Simulation summary

HSE06 gives UBiBaCsO7 in Imma, orthorhombic a theoretical minimum direct energy gap of 2.67 eV, a density of 7.26 g/cc and an energy relative to competing phases of 16 meV per atom.

r2SCAN+U predicts that GdFeO3-type TiLaO3 has a theoretical minimum direct energy gap of 1.15 eV. As measured, it has a band gap of 0.2 eV (300 K, optical conductivity).

r2SCAN gives NaBa4Sc2B8O18Cl3 in P42nm a theoretical minimum direct energy gap of 4.96 eV.

r2SCAN predicts that TiAlYBaO6 in Pc, monoclinic has a theoretical minimum direct energy gap of 2.53 eV.

HSE06 gives MgSn2O5 in Cmcm a theoretical minimum direct energy gap of 3.84 eV, a theoretical band gap with SOC of 3.67 eV, a density of 5.49 g/cc and an energy relative to competing phases of 46 meV per atom.

HSE06+D3 gives MoS2 in P-6m2 a theoretical minimum direct energy gap of 2.35 eV, a theoretical band gap with SOC of 1.73 eV, a density of 4.85 g/cc and an energy relative to competing phases of 43 meV per atom. As measured, MoS2 (C7 type, P63/mmc) has a density of 5 g/cm³ (single crystal, X-ray density).

HSE06 predicts that ThLi2S3 in C2/m, monoclinic has a theoretical minimum direct energy gap of 3.39 eV.

r2SCAN+U gives Mn2Bi2O7 in Fd-3m, cubic a theoretical minimum direct energy gap of 1.07 eV.

HSE06 predicts that ilmenite-type SnCaO3 has a theoretical minimum direct energy gap of 5.07 eV and a theoretical band gap with SOC of 4.79 eV. Experiment gives SnCaO3 (R-3) a band gap of 4.4 eV (powder, optical absorption).

HSE06 predicts that AlCdSbTe in R3m, rhombohedral has a theoretical minimum direct energy gap of 1.70 eV, a density of 5.05 g/cc and an energy relative to competing phases of 21 meV per atom.

HSE06 gives AlLaSrGeO6 in F-43m, cubic a theoretical minimum direct energy gap of 5.22 eV.

r2SCANh predicts that Zn3TeS2 in Cc, monoclinic has a theoretical minimum direct energy gap of 2.65 eV, a theoretical band gap with SOC of 2.55 eV, a density of 4.82 g/cc and an energy relative to competing phases of 42 meV per atom.